Simulation summary

PET-MAD-S 1.6 (machine-learned potential) predicts that Rb₅NaSe₃ (P-62m) (remark: without LO-TO splitting) has a highest-frequency Γ mode without LO–TO splitting of 234 cm-1. SevenNet-0+D3(BJ) (machine-learned potential) gives LaScSb₂O₆ (R3m) (remark: without LO-TO splitting) a highest-frequency Γ mode without LO–TO splitting of 709 cm-1. Stillinger-Weber (force field) gives Hg2ZnS2Se (P3m1) (-2% uniaxial strain along [1-100]) (remark: without LO-TO splitting) a highest-frequency Γ mode without LO–TO splitting of 425 cm-1. MACE-MPA-0 (machine-learned potential) gives WReS₆ (P4/m) (remark: without LO-TO splitting) a highest-frequency Γ mode without LO–TO splitting of 339 cm-1. SevenNet-0 (machine-learned potential) gives SrPbTi2O6 (Pmm2) (remark: doubtful: it relaxed to a cell whose proportions differ from the given one's by over 8%; without LO-TO splitting) a highest-frequency Γ mode without LO–TO splitting of 757 cm-1. PET-OMat-S (machine-learned potential) gives AuCd (Pm-3m) (on the lattice of AuZn) (remark: without LO-TO splitting) a highest-frequency Γ mode without LO–TO splitting of 180 cm-1. LDA predicts that B1 germanium carbide (remark: without LO-TO splitting) has a highest-frequency Γ mode without LO–TO splitting of 194 cm-1. PBEsol predicts that sodium iodide (NaI) (Fm-3m) (remark: without LO-TO splitting) has a highest-frequency Γ mode without LO–TO splitting of 118 cm-1. As measured, NaI (Fm-3m) has a highest zone-centre phonon of 115 cm⁻¹ (film, far-infrared transmission). PET-MAD-S 1.6 (machine-learned potential) predicts that InBN₂ (P-4m2) ([110] axis strained by +1.5%, remaining dimensions unchanged) (remark: without LO-TO splitting) has a highest-frequency Γ mode without LO–TO splitting of 890 cm-1. PET-OMat-S+D3(BJ) (machine-learned potential) gives InGa₃Se₂S₂ (P3m1) (remark: without LO-TO splitting) a highest-frequency Γ mode without LO–TO splitting of 318 cm-1. PET-OMAD-S (machine-learned potential) gives Mg2ZrTiS6 (R3) (-3% uniaxial strain along [11-20], other dimensions held) (remark: without LO-TO splitting) a highest-frequency Γ mode without LO–TO splitting of 366 cm-1. SevenNet-0 (machine-learned potential) gives HgRuP₂ (R3m) (remark: without LO-TO splitting) a highest-frequency Γ mode without LO–TO splitting of 384 cm-1. PET-MAD-S 1.6 (machine-learned potential) gives Al₆P₂As₃Sb (Cm) (remark: without LO-TO splitting) a highest-frequency Γ mode without LO–TO splitting of 397 cm-1. PBE predicts that cubic boron arsenide (-1.6% equibiaxial strain in (001)) (remark: without LO-TO splitting) has a highest-frequency Γ mode without LO–TO splitting of 697 cm-1. Experimentally, unstrained BAs (zinc blende, F-43m) has a highest zone-centre phonon of 698 cm⁻¹ (single crystal, 294 K, Raman spectroscopy). revPBE+D3(BJ) predicts that calcium selenate (CaSeO₄) (F-43m) (remark: without LO-TO splitting) has a highest-frequency Γ mode without LO–TO splitting of 841 cm-1. SevenNet-l3i5 (machine-learned potential) predicts that Nb₂CN (Pmm2) (-2% equibiaxial strain in (100)) (remark: without LO-TO splitting) has a highest-frequency Γ mode without LO–TO splitting of 607 cm-1. r²SCAN predicts that B2 AgCd (remark: without LO-TO splitting) has a highest-frequency Γ mode without LO–TO splitting of 130 cm-1. PBE gives ordered LiCl₀.₅Br₀.₅ (R-3m) (remark: without LO-TO splitting) a highest-frequency Γ mode without LO–TO splitting of 369 cm-1. PET-OMat-S (machine-learned potential) predicts that hafnia (HfO₂) (P4₂/nmc) (ε_[001] = +2%, uniaxial) (remark: without LO-TO splitting) has a highest-frequency Γ mode without LO–TO splitting of 660 cm-1. In the lab, unstrained HfO2 (P21/c) shows a highest zone-centre phonon of 773 cm⁻¹ (Raman scattering). PBEsol predicts that B20 osmium monosilicide (remark: without LO-TO splitting) has a highest-frequency Γ mode without LO–TO splitting of 477 cm-1. revPBE gives fcc lanthanum trihydride (ε_[110] = +0.5%, uniaxial) (remark: without LO-TO splitting) a highest-frequency Γ mode without LO–TO splitting of 937 cm-1. PBE gives Al3As2Sb (P3m1) (remark: without LO-TO splitting) a highest-frequency Γ mode without LO–TO splitting of 358 cm-1. PBEsol gives ordered In₀.₅Al₀.₅N (R-3m) (remark: without LO-TO splitting) a highest-frequency Γ mode without LO–TO splitting of 608 cm-1. PBE+D3(BJ) gives PbHgI4 (R-3m) (remark: without LO-TO splitting) a highest-frequency Γ mode without LO–TO splitting of 128 cm-1.